Relaxed structures from a DFT study of P on Zn's site in ZnS (F-43m)

They can include metastable forms and reference structures, such as a clean host or a free molecule. Learned potentials proposed many of the starting structures, and made any amorphous part.

A periodic cell (PS27Zn26, charge +3), relaxed in DD-RSH-CAM:
54
Lattice="-8.0852 0 8.0852 0 8.0852 8.0852 -8.0852 8.0852 0" pbc="T T T"
Zn -2.773 2.775 0.107
Zn -5.335 5.336 0.105
Zn -5.385 2.699 2.698
Zn -2.703 5.383 2.703
Zn -2.762 0.114 2.764
Zn -0.107 2.774 2.773
Zn -7.983 5.336 2.751
Zn -5.331 7.989 2.756
S -4.04 4.032 4.045
S -6.743 6.743 4.063
S -9.414 9.418 4.066
Zn -5.319 0.118 5.319
Zn -7.979 2.768 5.319
Zn -0.105 5.334 5.332
Zn -2.759 7.99 5.326
Zn -2.696 2.698 5.388
Zn -10.763 5.415 5.405
Zn -5.381 5.383 5.383
Zn -8.08 8.082 5.431
Zn -5.411 10.768 5.41
S -6.749 4.06 6.749
S -9.429 6.736 6.74
S -4.059 6.746 6.744
S -6.738 9.429 6.74
S -12.102 9.417 6.756
S -9.42 12.102 6.75
Zn -5.316 2.77 7.976
Zn -2.751 5.335 7.982
Zn -8.085 5.431 8.086
P -16.163 8.079 8.083
Zn -10.738 8.081 8.091
Zn -5.429 8.082 8.081
Zn -8.085 10.74 8.087
S -14.979 9.272 9.281
S -9.279 14.974 9.28
S -9.422 4.059 9.422
S -12.108 6.746 9.429
S -6.738 6.737 9.431
S -9.431 9.429 9.434
S -4.062 9.418 9.416
S -12.123 12.132 9.444
S -6.748 12.102 9.425
Zn -8.089 8.082 10.74
Zn -5.405 5.415 10.763
Zn -10.76 10.769 10.759
S -9.428 6.746 12.109
S -12.129 9.449 12.126
S -6.754 9.42 12.104
S -14.807 12.135 12.134
S -9.443 12.132 12.124
S -12.127 14.814 12.129
S -12.135 12.137 14.809
S -9.279 9.269 14.984
S -14.971 14.964 14.974

A periodic cell (PS27Zn26, charge +2, net moment 1 μB), relaxed in DD-RSH-CAM:
54
Lattice="-8.0852 0 8.0852 0 8.0852 8.0852 -8.0852 8.0852 0" pbc="T T T"
Zn -2.734 2.737 0.107
Zn -0.091 2.738 2.747
Zn -5.398 2.754 2.685
Zn -8.069 5.377 2.735
Zn -5.359 8.007 2.727
Zn -2.776 0.087 2.782
S -4.038 4.067 4.044
S -6.753 6.746 4.059
S -9.437 9.442 4.081
Zn -5.303 0.092 5.308
Zn -7.977 2.738 5.349
Zn -2.681 2.754 5.402
Zn -10.76 5.394 5.411
Zn -5.383 5.406 5.389
Zn -2.718 7.997 5.366
Zn -8.083 8.101 5.421
Zn -5.391 10.759 5.404
S -9.431 6.744 6.736
S -12.086 9.442 6.733
S -6.74 9.442 6.749
S -6.744 4.067 6.754
S -4.052 6.745 6.762
S -9.41 12.167 6.76
Zn -5.338 2.74 7.99
Zn -13.433 5.378 8.104
Zn -8.082 5.441 8.087
Zn -2.736 5.37 8.074
Zn -10.746 8.1 8.085
Zn -5.416 8.099 8.091
Zn -8.082 10.786 8.088
P -8.062 16.084 8.101
S -14.959 9.309 9.289
S -9.413 4.065 9.426
S -12.11 6.748 9.418
S -6.729 6.741 9.44
S -9.421 9.442 9.43
S -4.074 9.441 9.443
S -6.754 12.169 9.417
S -12.141 12.097 9.452
S -9.475 14.908 9.472
Zn -10.779 5.405 10.785
Zn -5.4 5.397 10.77
Zn -8.079 8.098 10.752
Zn -10.765 10.76 10.778
S -9.408 6.746 12.117
S -12.119 9.413 12.135
S -6.726 9.442 12.093
S -14.803 12.099 12.118
S -12.123 14.787 12.137
S -9.434 12.098 12.152
Zn -8.099 5.372 13.436
S -12.105 12.098 14.821
S -14.786 14.917 14.788
S -9.258 9.278 14.994

A periodic cell (PS27Zn26, charge +1), relaxed in DD-RSH-CAM with forces of up to 0.11 eV/Å left:
54
Lattice="-8.0852 0 8.0852 0 8.0852 8.0852 -8.0852 8.0852 0" pbc="T T T"
Zn -2.68 2.665 0.088
Zn -5.432 2.833 2.647
Zn -0.075 2.688 2.696
Zn -5.383 8.016 2.7
Zn -2.841 0.106 2.829
S -4.046 4.096 4.035
S -6.782 6.746 4.043
S -9.462 9.473 4.091
Zn -5.256 0.127 5.249
Zn -7.997 2.67 5.4
Zn -2.658 2.824 5.415
Zn -10.767 5.364 5.407
Zn -5.402 5.427 5.379
Zn -2.684 7.987 5.401
Zn -8.101 8.11 5.406
Zn -5.383 10.745 5.394
S -6.744 4.061 6.741
S -9.44 6.738 6.729
S -12.068 9.482 6.707
S -4.064 6.735 6.771
S -6.756 9.448 6.752
S -9.403 12.248 6.772
Zn -5.383 2.696 8.002
Zn -8.084 5.429 8.081
Zn -10.76 8.112 8.067
Zn -5.416 8.106 8.096
Zn -8.089 10.829 8.079
P -8.03 15.934 8.121
Zn -10.842 13.477 8.156
S -14.936 9.304 9.295
S -9.42 4.059 9.422
S -12.119 6.747 9.39
S -6.731 6.733 9.44
S -9.418 9.451 9.414
S -12.173 12.044 9.45
S -6.784 12.256 9.388
S -4.106 9.475 9.458
S -9.677 14.853 9.65
Zn -10.783 5.423 10.767
Zn -5.404 5.368 10.768
Zn -8.073 8.11 10.752
Zn -10.78 10.742 10.791
Zn -8.175 13.483 10.826
S -9.394 6.738 12.106
S -12.114 9.374 12.147
S -6.711 9.479 12.06
S -14.813 12.051 12.091
S -12.137 14.753 12.14
S -9.436 12.038 12.189
Zn -16.109 13.482 13.425
S -14.627 14.897 14.611
S -12.073 12.041 14.828
S -9.244 9.229 14.996
Zn -13.431 13.487 16.094

A periodic cell (PS27Zn26, net moment 1 μB), relaxed in DD-RSH-CAM:
54
Lattice="-8.0852 0 8.0852 0 8.0852 8.0852 -8.0852 8.0852 0" pbc="T T T"
P -7.646 7.524 0.438
Zn -2.813 0.102 2.747
Zn -0.066 2.712 2.674
Zn -5.423 2.773 2.662
Zn -8.123 5.377 2.746
Zn -5.361 8.071 2.723
S -4.052 4.076 4.032
S -6.761 6.755 4.046
S -9.459 9.465 4.058
Zn -5.338 0.104 5.273
Zn -2.685 2.776 5.4
Zn -5.403 5.416 5.388
Zn -8.106 8.107 5.391
S -6.766 4.052 6.712
S -9.449 6.742 6.721
S -4.059 6.76 6.734
S -6.756 9.45 6.731
S -12.112 9.466 6.711
S -9.421 12.204 6.751
Zn -5.41 2.714 8.017
Zn -13.422 5.376 8.047
Zn -8.099 5.403 8.071
Zn -2.749 5.417 8.099
Zn -10.78 8.107 8.065
Zn -5.404 8.109 8.082
Zn -8.095 10.81 8.075
S -9.457 4.051 9.405
S -6.754 6.748 9.416
S -12.124 6.754 9.41
S -14.845 9.39 9.405
S -9.44 9.45 9.413
S -4.085 9.491 9.414
S -12.164 12.095 9.424
S -6.769 12.194 9.4
S -9.602 14.81 9.608
Zn -10.781 5.416 10.767
Zn -5.42 5.389 10.752
Zn -8.089 8.11 10.765
Zn -10.793 10.779 10.782
S -9.435 6.761 12.112
S -12.108 9.413 12.148
S -6.756 9.491 12.085
S -14.834 12.095 12.093
S -12.153 14.798 12.104
S -9.447 12.084 12.159
Zn -8.072 5.418 13.426
Zn -10.712 8.13 13.543
Zn -8.145 10.713 13.538
Zn -13.474 10.778 13.463
Zn -10.794 13.473 13.461
S -14.646 14.814 14.658
S -12.095 12.083 14.808
S -9.311 9.309 14.944
Zn -10.717 10.713 16.111

A periodic cell (PS27Zn26, charge -1), relaxed in DD-RSH-CAM with forces of up to 0.11 eV/Å left:
54
Lattice="-8.0852 0 8.0852 0 8.0852 8.0852 -8.0852 8.0852 0" pbc="T T T"
Zn -2.568 2.602 0.039
Zn -2.697 0.082 2.718
S -4.06 4.061 4.016
S -6.779 6.749 4.004
S -9.42 9.476 4.045
Zn -5.183 0.126 5.261
Zn -8.032 2.613 5.433
Zn -2.697 2.722 5.364
Zn -10.748 5.354 5.399
Zn -5.448 5.397 5.35
Zn -8.1 8.104 5.381
Zn -2.755 8.08 5.353
Zn -0.285 5.736 5.741
S -6.74 4.03 6.739
S -9.427 6.737 6.745
S -4.093 6.714 6.713
S -6.738 9.438 6.737
S -12.099 9.502 6.763
S -9.507 12.088 6.791
P -8.323 15.446 7.664
Zn -13.363 5.399 8.014
Zn -2.845 5.309 8.103
Zn -8.081 5.389 8.095
Zn -10.782 8.105 8.08
Zn -5.402 8.076 8.078
Zn -8.091 10.78 8.079
Zn -13.548 10.739 8.164
S -12.137 6.773 9.433
S -4.063 9.448 9.418
S -14.919 9.465 9.425
S -6.755 12.213 9.357
S -9.41 4.039 9.451
S -6.717 6.718 9.452
S -9.428 9.44 9.451
S -12.214 12.088 9.509
S -9.675 14.758 9.475
Zn -10.794 5.397 10.74
Zn -13.564 8.17 10.705
Zn -5.416 10.862 10.705
Zn -8.065 8.083 10.773
Zn -16.045 10.84 10.826
Zn -10.808 10.77 10.803
Zn -8.155 13.505 10.752
Zn -13.535 13.446 10.903
S -9.479 6.771 12.071
S -12.183 9.436 12.135
S -6.688 9.455 12.071
S -12.023 14.795 12.088
S -9.39 12.052 12.157
S -14.938 12.225 12.266
Zn -13.519 10.856 13.45
S -14.396 14.721 14.472
S -12.009 12.014 14.84
S -9.343 9.203 14.867

A periodic cell (PS27Zn26, charge -2, net moment 1 μB), relaxed in DD-RSH-CAM:
54
Lattice="-8.0852 0 8.0852 0 8.0852 8.0852 -8.0852 8.0852 0" pbc="T T T"
Zn -5.526 5.542 0.078
Zn -2.609 0.033 2.59
S -4.058 4.064 4.032
S -6.77 6.734 4.029
S -9.435 9.456 4.021
Zn -5.162 0.252 5.173
Zn -2.69 2.715 5.356
Zn -5.415 5.421 5.391
Zn -8.117 8.091 5.37
Zn -0.185 5.628 5.644
S -6.761 4.066 6.74
S -9.471 6.747 6.737
S -4.056 6.736 6.748
S -6.765 9.421 6.743
S -12.114 9.526 6.766
S -9.514 12.063 6.783
P -7.657 14.882 7.668
Zn -8.116 5.405 8.099
Zn -10.82 8.101 8.083
Zn -5.397 8.089 8.096
Zn -8.125 10.754 8.101
Zn -5.497 2.681 8.161
Zn -10.837 13.452 8.153
S -14.942 9.387 9.349
S -9.454 4.051 9.438
S -4.041 9.454 9.412
S -9.471 14.767 9.437
S -6.757 6.746 9.46
S -12.151 6.789 9.472
S -9.48 9.429 9.476
S -12.215 12.119 9.49
S -6.784 12.085 9.454
Zn -13.585 8.188 10.731
Zn -16.097 10.775 10.731
Zn -5.386 10.806 10.742
Zn -10.784 5.417 10.768
Zn -8.092 8.098 10.818
Zn -10.849 10.789 10.829
Zn -8.162 13.46 10.789
Zn -13.551 13.471 10.895
S -12.014 14.854 11.999
S -9.497 6.792 12.139
S -6.761 9.519 12.105
S -12.205 9.442 12.169
S -9.48 12.11 12.18
S -14.964 12.152 12.182
Zn -13.534 10.873 13.486
Zn -10.88 13.47 13.507
Zn -10.775 8.199 13.55
Zn -8.172 10.751 13.565
S -14.149 14.592 14.156
S -9.356 9.354 14.917
S -12.155 12.11 14.907
Zn -10.719 10.746 16.093

A periodic cell (PS27Zn26, charge -3), relaxed in DD-RSH-CAM with forces of up to 0.11 eV/Å left:
54
Lattice="-8.0852 0 8.0852 0 8.0852 8.0852 -8.0852 8.0852 0" pbc="T T T"
Zn -2.358 0.049 2.339
S -6.807 6.725 4.046
S -9.435 9.455 4.011
S -4.078 4.06 4.056
Zn -5.036 0.379 5.015
Zn -2.707 2.7 5.364
Zn -5.438 5.425 5.413
Zn -8.159 8.078 5.389
Zn -2.669 8.16 5.498
Zn -5.462 10.82 5.451
Zn -8.189 13.507 5.683
S -6.789 4.092 6.774
S -4.068 6.72 6.787
S -9.528 6.755 6.769
S -6.807 9.389 6.789
S -12.144 9.555 6.79
S -9.578 12.009 6.845
Zn -8.149 5.43 8.133
Zn -10.917 8.075 8.113
Zn -5.408 8.076 8.139
Zn -5.508 2.714 8.202
Zn -8.185 10.711 8.162
Zn -10.816 13.47 8.228
Zn -5.703 13.511 8.172
S -9.21 14.791 9.19
S -14.947 9.4 9.38
S -4.033 9.454 9.421
S -9.482 4.064 9.463
S -12.228 6.714 9.468
S -6.783 6.755 9.513
S -9.549 9.379 9.531
S -6.864 12.005 9.555
S -12.254 12.169 9.558
Zn -13.594 8.164 10.737
Zn -16.108 10.786 10.749
Zn -10.811 5.451 10.791
Zn -5.39 10.781 10.775
Zn -8.246 13.468 10.794
Zn -8.137 8.073 10.897
Zn -10.883 10.805 10.866
Zn -13.549 13.599 11.053
S -11.785 14.959 11.773
S -6.817 9.551 12.132
S -9.488 6.712 12.214
S -12.215 9.41 12.202
S -14.956 12.115 12.217
S -9.569 12.166 12.237
Zn -11.066 13.593 13.535
Zn -8.222 10.796 13.584
S -13.76 14.586 13.753
S -9.391 9.389 14.94
S -12.229 12.112 14.948
P -15.292 14.936 15.27
Zn -10.764 10.777 16.092

A periodic cell (PS27Zn26, atomic moments summing to 0.6 μB), relaxed in r2SCAN with forces of up to 0.11 eV/Å left:
54
Lattice="-8.0852 0 8.0852 0 8.0852 8.0852 -8.0852 8.0852 0" pbc="T T T"
Zn -2.69 2.724 0.065
Zn -5.394 2.769 2.69
Zn -8.097 5.408 2.747
Zn -2.743 0.093 2.805
S -4.028 4.069 4.058
S -6.735 6.753 4.054
S -9.416 9.476 4.083
Zn -5.282 0.092 5.341
Zn -8.018 2.724 5.393
Zn -10.757 5.403 5.411
Zn -5.388 5.414 5.398
Zn -8.077 8.107 5.404
Zn -2.729 8.076 5.356
Zn -10.752 10.838 5.424
S -6.718 4.052 6.759
S -9.416 6.747 6.754
S -4.041 6.745 6.756
S -6.73 9.447 6.761
S -12.091 9.474 6.756
S -9.408 12.182 6.764
P -0.423 7.563 7.664
Zn -13.419 5.407 8.07
Zn -8.072 5.406 8.099
Zn -2.747 5.373 8.122
Zn -10.768 8.106 8.093
Zn -5.384 8.104 8.1
Zn -13.526 10.732 8.134
Zn -8.075 10.813 8.095
S -6.72 6.747 9.45
S -12.117 6.753 9.435
S -14.89 9.365 9.367
S -9.411 9.447 9.439
S -12.16 12.087 9.448
S -6.742 12.194 9.426
S -9.412 4.053 9.454
S -4.056 9.459 9.462
S -9.62 14.783 9.613
Zn -13.525 8.132 10.73
Zn -16.123 10.731 10.731
Zn -10.773 5.414 10.782
Zn -8.072 8.104 10.785
Zn -10.783 10.781 10.783
Zn -13.468 13.477 10.79
S -9.414 6.745 12.129
S -12.142 9.427 12.114
S -6.708 9.457 12.113
S -14.81 12.087 12.096
S -12.109 14.81 12.145
S -9.43 12.094 12.162
Zn -16.136 13.458 13.427
Zn -13.472 10.782 13.473
S -14.639 14.782 14.637
S -9.442 9.43 14.815
S -12.09 12.094 14.824
